DFT results

When trigonal Al2GaPSb2 in P3m1, #156 is calculated with DFT (LDA), the bulk modulus is 64 GPa.
When In4AlP4Bi in Imm2 is calculated with PET-OMAD-S (machine-learned potential), the bulk modulus is 60 GPa.
When Ti4AuIn3 in P4/mmm is calculated with SevenNet-l3i5 (machine-learned potential), the bulk modulus is 106 GPa.
When YPt2Ga3 in P6/mmm is calculated with PET-MAD-S 1.6 (machine-learned potential), the bulk modulus is 120 GPa.
When MgFeGa in I4mm is calculated with SevenNet-0 (machine-learned potential) (remark: not the ground state), the bulk modulus is 74 GPa.
When monoclinic Ag4AuCu in C2/m, #12 is calculated with DFT-HSE06, the bulk modulus is 101 GPa.
We ran DFT-r2SCAN on Cu3VS2Te2 in Cmm2 and found that its bulk modulus is 41 GPa.
We ran DFT-PBEsol on trigonal sodium fluorotitanate in P-31m, #162 and found that its bulk modulus is 44 GPa.
We ran DFT-PBEsol on tetragonal GaZn2NaO4 in I-42m, #121 and found that its bulk modulus is 114 GPa.
We ran PET-MAD-S 1.6 (machine-learned potential) on tetragonal Ga3MgCa in I-4m2, #119 and found that its bulk modulus is 52 GPa.
We ran DFT-PBEsol on trigonal Zn2ZrLaSb2 in P-3m1, #164 and found that its bulk modulus is 74 GPa.
When tetragonal PtFeCaSi2 in I-4m2, #119 is calculated with MACE-MPA-0 (machine-learned potential), the bulk modulus is 117 GPa.
When hexagonal LaSH in P6_3/mmc, #194 is calculated with DFT-r2SCAN, the bulk modulus is 83 GPa.
We ran MACE-MPA-0 (machine-learned potential) on cubic FeLaSr2O6 in Fm-3m, #225 (remark: not the ground state) and found that its bulk modulus is 113 GPa.
We ran DFT-PBEsol on wurtzite MgSe in P63mc and found that its bulk modulus is 48 GPa. In experiments on MgSe (Fm-3m), the bulk modulus is 62.8 GPa (powder, energy-dispersive X-ray diffraction under pressure).
When rhombohedral Zn2Cd2S3Se in R3m, #160 is calculated with Stillinger-Weber (force field), the bulk modulus is 71 GPa.
We ran PET-OMat-S (machine-learned potential) on orthorhombic PtSnS2Se2 in Imm2, #44 and found that its bulk modulus is 37 GPa.
We ran MACE-MPA-0 (machine-learned potential) on monoclinic Al2InScN4 in P2/m, #10 and found that its bulk modulus is 212 GPa.
We ran PET-MAD-S 1.6 (machine-learned potential) on orthorhombic Cd2BeS2Se in Imm2, #44 and found that its bulk modulus is 65 GPa.
We ran PET-MAD-S 1.6 (machine-learned potential) on Mg2Hg2Te3Se in Fmm2 and found that its bulk modulus is 40 GPa.
When rhombohedral Hg3MgS2Se2 in R3m, #160 is calculated with MACE-MPA-0 (machine-learned potential), the bulk modulus is 44 GPa.
When tetragonal Bi3GaZr2 in P-4m2, #115 is calculated with PET-OMat-S (machine-learned potential), the bulk modulus is 73 GPa.
When monoclinic Nb4AsP3 in C2, #5 is calculated with PET-OMat-S (machine-learned potential), the bulk modulus is 178 GPa.
We ran MACE-MPA-0 (machine-learned potential) on monoclinic GaIn2Cd3Sb3S3 in Cm, #8 and found that its bulk modulus is 44 GPa.